{"compound": "α-zinc diphosphide", "system": "+2% biaxial strain in the (001) plane", "method": "DFT-r2SCAN", "εs": 10, "measured": "unstrained ZnP2 (P21/c): static permittivity 10.1 (along b)"}
{"compound": "CoCs2S2F", "space_group": "P-3m1", "system": "+1.5% uniaxial strain along [0001]", "method": "DFT-PBEsol", "remark": "doubtful", "εs": 14}
{"compound": "sodium carbodiimide (Na2CN2)", "space_group": "C2/m", "method": "DFT-r2SCAN", "εs": 6}
{"compound": "GaIn3S2Se4", "space_group": "Cm", "method": "DFT-r2SCAN", "εs": 8}
{"compound": "YAl3O6", "space_group": "R3", "system": "+0.75% uniaxial strain along [0001]", "method": "DFT-r2SCAN", "εs": 13}
{"compound": "zinc-blende CdS", "space_group": "F-43m", "system": "+1.6% uniaxial strain along [111]", "method": "DFT-r2SCAN", "εs": 9, "measured": "unstrained CdS (P63mc): static permittivity 9.5 (single crystal, surface-wave substrate)"}
{"compound": "Al2Sc3N5", "space_group": "C2/m", "method": "DFT-PBEsol", "εs": 43}
{"compound": "TiGaAl3O8", "space_group": "Cm", "method": "DFT-PBEsol", "εs": 29}
{"compound": "α-dimagnesium tricarbide", "method": "DFT-PBEsol", "εs": 11}
{"compound": "BeMg3S2Se2", "space_group": "R3m", "method": "DFT-PBEsol", "εs": 9}
{"compound": "SnMgTeO6", "space_group": "P312", "method": "DFT-PBEsol", "εs": 11}
{"compound": "Mg2ZnO3", "space_group": "Cc", "method": "DFT-PBEsol", "εs": 7}
{"compound": "K4HCl2Br", "space_group": "P2/m", "method": "DFT-PBEsol", "εs": 8}
{"compound": "scheelite-type calcium wolframate", "method": "DFT-PBEsol", "εs": 12, "measured": "static permittivity 10.7 (powder, microwave permittivity measurement)"}
{"compound": "TlGaCl2F4", "space_group": "C2/m", "method": "DFT-r2SCAN", "εs": 11}
{"compound": "NbTl2FrS4", "space_group": "I-42m", "method": "r2SCAN+D3(BJ)-ATM", "εs": 15}